Computed values

In the lab, VB2 (P6/mmm) at ambient pressure shows a volume of 7.93 Å³/atom (295 K, diffraction). With DFT-LDA, we obtain for AlB2-type VB2 (at 15 gigapascals) a V/N of 7.2 Å^3/atom. Experimentally, ZnTe (F-43m) at ambient pressure has a volume of 28.22 Å³/atom (diffraction). Calculations on ZnTe (#216) (at 4.5 gigapascals) with GGA-PBEsol yield a V/N of 25.9 Å^3/atom. In experiments on MgTe (P63mc), the volume is 32.42 Å³/atom (diffraction). Calculations on MgTe (Fm-3m) with PET-OMAD-S (machine-learned potential) yield a V/N of 25.7 Å^3/atom. Calculations on Zr2CN (P4/mmm) with GGA-PBEsol yield a V/N of 12.3 Å^3/atom. Calculations on SiSn (#187) (biaxially strained by -2.4% in the (0001) plane) with DFT-LDA yield a V/N of 25.2 Å^3/atom. With PET-OMat-S (machine-learned potential), we obtain for NiAl2 (#164) a V/N of 13.8 Å^3/atom. As measured, BaAu5 (P6/mmm) has a volume of 21.23 Å³/atom (diffraction). With DFT-LDA, we obtain for BaAu5 (#191) a V/N of 20.8 Å^3/atom. With GGA-PBE, we obtain for RhO2 (P42/mnm) (at 3 GPa) a V/N of 10.5 Å^3/atom.